First-principles data

| formula | space group | case | method | remark | result | measured |
|---|---|---|---|---|---|---|
| RuMn₂Al₃ | P4/mmm | - | r2SCAN+SOC | - | net magnetic moment μ 0.95 Bohr magnetons per atom | - |
| BaCuAlF₆ | P312 | at p = 1.5 GPa | evGW0@r2SCAN | - | theoretical minimum direct energy gap 5.102 eV | - |
| ScRh5Sb | P4/mmm | - | PBEsol+SOC | - | near-Fermi-level density of states (DOS, window half-width ≈ 0.2 eV) 1.091 states/eV per atom | - |
| SrSc₂HfO₆ | R3̄ | - | DFT (LDA) | doubtful: it includes the strain energy of another functional's geometry | formation enthalpy -3.69 eV/atom | - |
| Al5P2Sb3 | Imm2 | - | DFT (r2SCAN) | - | unit-cell edge length a 4.162 Å; b 20.95 Å; lattice parameter c 5.855 Å; density 3.656 g/cm³; avg. NN distance rNN 2.484 Å | - |
| ScTa₂Ga₄ | I4/mmm | (001)-plane biaxial strain: +1.5%, cell clamped out of plane | DFT (r2SCAN) | - | near-Fermi-level density of states (DOS, window half-width ≈ 0.2 eV) 0.365 states/eV per atom; energy difference ΔE with respect to the unstrained lattice 7.732 meV/atom; ⟨σ∥⟩ (tension positive) 4.630 GPa | - |
| nickel antimonate | Cmmm | - | DFT (r2SCAN) | - | near-Fermi-level density of states (DOS, window half-width ≈ 0.4 eV) 0.109 states/eV per atom; spin polarization near the Fermi level -56.37 %; maximum local spin moment 1.689 Bohr magnetons | NiSb2O6 (P42/mnm): ordered moment 1.6 μB (for Ni, 1.5 K, neutron powder diffraction) |
| tritin tetroxide | P2₁/c | uniaxial strain ε = +0.75% along [001] | AK13 | - | theoretical minimum direct energy gap 2.827 eV | - |
| BaIrRhO₆ | P312 | - | MACE-MPA-0 (machine-learned potential) | - | elastic modulus C44 23.98 GPa; ν_VRH 0.349; polycrystalline longitudinal elastic wave velocity vl 4.376 km s⁻¹; transverse sound velocity vt of the polycrystalline aggregate 2.108 km s⁻¹; θD from elastic constants 281.5 K | - |
| Cs₂SrF₄ | I4/mmm | - | DFT (r2SCAN) | - | formation enthalpy -3.45 eV/atom | - |
| C16H10HgN4O2 | P-1 | - | r2SCAN+D3(BJ) | - | me* 1.05 m0 | - |
| Ti₃NbAl₂N₂ | P3m1 | - | DFT (r2SCAN) | - | near-Fermi-level density of states (DOS, window half-width ≈ 0.2 eV) 0.442 states/eV per atom | - |
| FeCl2F6 | R-3 | - | OFR2 | - | net magnetic moment μ 0.22 Bohr magnetons per atom | - |
| TaPdCuIn | F4̄3m | - | vdW-DF-cx | - | elastic modulus C44 94.56 GPa; ν_VRH 0.388 | - |
| zirconium titanate | I4₁md | - | revTPSS | - | volume per atom 11.8 A^3/atom | - |
| CaRhCoP₂ | I4̄m2 | at p = 16 GPa | hybrid DFT (HSE06) | - | net magnetic moment μ 0.20 Bohr magnetons per atom | - |
| Pu₂Ni | P6̄2m | - | DFT-PBEsol | not the ground state | net magnetic moment μ 3.70 Bohr magnetons per atom | - |
| TaNb2W5 | Cmcm | - | DFT (r2SCAN) | - | density 16.10 g/cm³; avg. NN distance rNN 2.774 Å; unit-cell edge length a 6.419 Å; b 12.86 Å; lattice parameter c 6.425 Å | - |
| B20 RuGe | P2₁3 | - | DFT-PBEsol | doubtful: the gap is so narrow that the bands may be crossed or inverted | theoretical minimum direct energy gap 0.251 eV | band gap 0.15 eV (B20 cubic, ceramic, electrical resistivity) |
| LaCoSiP | P4/nmm | - | DFT (r2SCAN) | - | transverse sound velocity vt of the polycrystalline aggregate 3.105 km s⁻¹; θD from elastic constants 385.4 K | - |
| C₆H₆N₄O₂ | P1̄ | under biaxial strain of -1% in the (100) plane | SevenNet-0+D3(BJ) (machine-learned potential) | - | volume per atom 9.2 A^3/atom | unstrained C6H6N4O2 (P-1): volume 9.31 Å³/atom (153 K, diffraction) |
| AgSn | Pm3̄m | - | PBEsol+D3(BJ) | doubtful: it includes the strain energy of another functional's geometry | formation enthalpy 0.08 eV/atom | - |
| Cu2ZnPbS4 | I-42m | - | PET-OMat-S (machine-learned potential) | - | volume per atom 21.1 A^3/atom | - |
| CoCu | Pmma | at p = 20 GPa | hybrid DFT (HSE06) | - | net magnetic moment μ 1.01 Bohr magnetons per atom | - |